Simulation summary

At the r2SCAN-L level, barium orthostannate (space group Pbam, #55) shows an electron band mass of 0.41 m_0.
At the PBEsol level, Ga$_{3}$AlPBi$_{3}$ (space group Pmm2, #25) (remark: without LO-TO splitting) shows a maximum zone-center phonon frequency (no LO-TO splitting) of 344 cm⁻¹.
At the LDA level, scandium(III) oxide (space group P6$_{3}$/mmc, #194) shows an E$_{f}$ of -3.79 eV/atom. In the lab, Sc2O3 (Ia-3) shows a formation enthalpy of -1906.7 kJ/mol (298 K).
At the DSH level, 21R-SiC (space group R3m) (+2.4% uniaxial strain along [1-100]) shows a calculated bandgap energy of 2.82 eV. Experiment gives unstrained SiC (21R, R3m) a band gap of 2.86 eV (exciton energy gap, at 4.2 or 6 K).
According to MACE-MPA-0 (machine-learned potential), Ga$_{4}$Al$_{4}$P$_{3}$As$_{5}$ (space group Cm, #8) (remark: without LO-TO splitting) has a maximum zone-center phonon frequency (no LO-TO splitting) of 402 cm⁻¹.
According to PBEsol, Sr$_{4}$Ag$_{3}$AuBi$_{4}$ (space group Cm, #8) has a N(E) within ~0.4 eV of E$_{F}$ of 0.088 states/eV per atom and an E$_{mix}$ (ref. SrAuBi and SrAgBi, both P63mc) of 0.338 meV per atom.
At the HSE06 level, LaOs$_{2}$Al$_{2}$B (space group P4/mmm, #123) shows a calculated bandgap energy of 0.00 eV.
According to r2SCAN, MgGaAl (space group I4mm) has a D$_{calc}$ of 3.707 g/cm^3, a ⟨d$_{NN}$⟩ of 2.846 Å, a lattice parameter a of 3.010 Å, a unit-cell edge length c of 11.97 Å and a Ga-site bond length averaged over the 12 nearest neighbours of 2.919 Å.
At the PBEsol level, zinc(II) oxide (space group F$\bar{4}$3m, #216) shows a Hill-averaged shear modulus G$_{H}$ of 38.85 GPa, a polycrystalline Young's modulus (Hill) of 107.0 GPa, an elastic constant C$_{11}$ of 169.8 GPa, an elastic constant C$_{12}$ of 132.9 GPa, an elastic constant C$_{44}$ of 63.65 GPa and an isotropic Poisson ratio (VRH) of 0.377. Measurements on ZnO (P63mc) find a Poisson's ratio of 0.345 (isotropic average of measured elastic constants). Measurements on ZnO (wurtzite, P63mc) find a shear modulus of 45.55 GPa (single crystal, 293 K, Hill average from single-crystal constants, ultrasonic pulse) and a Young's modulus of 124 GPa (Voigt average from measured single-crystal stiffnesses).
At the HSE06 level, Be$_{2}$SSe (space group I$\bar{4}$2d, #122) shows a calculated lowest direct band-gap energy E$_{dir}$ of 3.718 eV.
According to WC, TiZr (space group Pmma) has a calculated bandgap energy of 0.00 eV.
At the HSEsol level, YIn3 (space group I4/mmm) shows a N(E) within ~0.2 eV of E$_{F}$ of 0.441 states/eV per atom and an average electron speed at the Fermi level of 8.837 10⁵ m/s.
At the HSE06 level, ZrTiSi (space group I4/mmm, #139) shows a volume of 17.4 Å³/atom.
At the PBEsol level, Ca4Ni (space group Pm-3m) (remark: without LO-TO splitting) shows a maximum zone-center phonon frequency (no LO-TO splitting) of 208 cm⁻¹.
At the vdW-DF-C09 level, Zr$_{2}$Ti$_{2}$PbAs (space group I4mm, #107) shows a N(E) within ~0.2 eV of E$_{F}$ of 0.841 states/eV per atom.
According to MACE-MPA-0 (machine-learned potential), WRu (space group Cmmm, #65) has a volume of 15.1 Å³/atom.
At the HSE06 level, K$_{2}$CdBr$_{2}$Cl$_{2}$ (space group C2/m, #12) shows a calculated bandgap energy of 4.53 eV.
At the r2SCAN0 level, BeHg$_{4}$S$_{4}$Se (space group R3m, #160) shows a calculated bandgap energy of 1.25 eV.
At the PET-OMat-S (machine-learned potential) level, Ni$_{3}$Fe (space group I4/mmm, #139) shows an ω$_{max}$(Γ) of the simulation cell of 273.3 cm⁻¹.
According to PBEsol, ZrHf$_{2}$B$_{6}$ (space group P6/mmm, #191) has an elastic constant C$_{33}$ of 471.5 GPa, an elastic constant C$_{44}$ of 275.2 GPa, an isotropic Poisson ratio (VRH) of 0.134, a v$_{L}$ (polycrystal) of 7.889 km s⁻¹, a transverse sound velocity v$_{t}$ of the polycrystalline aggregate of 5.130 km s⁻¹ and a θ$_{D}$ from the mean sound velocity of 781.4 K.
At the HSE06 level, Y$_{6}$C$_{3}$SeS$_{2}$ (space group C2/m, #12) shows a calculated bandgap energy of 0.43 eV.
According to r2SCAN+SOC, TiZn$_{2}$Al (space group P4/mmm, #123) has an E$_{f}$ of -0.36 eV/atom.
According to PBEsol, PdSnS$_{2}$ (space group R$\bar{3}$m, #166) has an E$_{f}$ of -0.36 eV/atom.
At the r2SCAN level, Mg$_{2}$CdZnO$_{4}$ (space group Cm, #8) (remark: without LO-TO splitting) shows a maximum zone-center phonon frequency (no LO-TO splitting) of 571 cm⁻¹.
At the r2SCAN level, NbGe (space group P6$_{3}$/mmc, #194) shows a N(E) within ~0.2 eV of E$_{F}$ of 0.884 states/eV per atom, an average electron speed at the Fermi level of 4.614 10⁵ m/s, a free-carrier plasma energy averaged over all directions of 5.832 eV, an ω$_{p}$ (basal plane) of 5.277 eV, an ω$_{p}$ ∥ c of 6.806 eV and a direction-averaged ρλ of 7.778 10⁻¹⁶ Ω m².
At the PBEsol level, SrZnCu$_{2}$As$_{2}$ (space group P$\bar{3}$m1, #164) shows a volume of 17.8 Å³/atom.
According to PBEsol, NaLiTa$_{2}$S$_{4}$ (space group P$\bar{3}$m1, #164) (-0.5% biaxial strain in the (0001) plane) has a volume of 16.2 Å³/atom.
At the AM05 level, Cd$_{7}$S$_{4}$Se$_{3}$ (space group R3m, #160) (remark: doubtful: it includes the strain energy of another functional's geometry) shows an E$_{f}$ of -0.57 eV/atom.
According to SevenNet-0 (machine-learned potential), Sr2HfZrO6 (space group Pm) has a min. optical phonon freq. at Γ (imag. as negative) of 32.08 cm⁻¹.
At the vdW-DF2 level, YHfRuAg (space group P4mm) shows a N(E) within ~0.2 eV of E$_{F}$ of 0.804 states/eV per atom and an average electron speed at the Fermi level of 3.574 10⁵ m/s.
According to PET-OMAD-S (machine-learned potential), Y$_{2}$C$_{3}$N$_{6}$ (space group C2/m, #12) has a Hill-averaged shear modulus G$_{H}$ of 44.70 GPa, a polycrystalline Young's modulus (Hill) of 117.4 GPa, an isotropic Poisson ratio (VRH) of 0.313, a v$_{L}$ (polycrystal) of 6.762 km s⁻¹, a transverse sound velocity v$_{t}$ of the polycrystalline aggregate of 3.525 km s⁻¹ and a θ$_{D}$ from the mean sound velocity of 506.0 K.
At the r2SCAN level, HfZr3Ga2 (space group Fmm2) shows an E$_{f}$ of -0.52 eV/atom.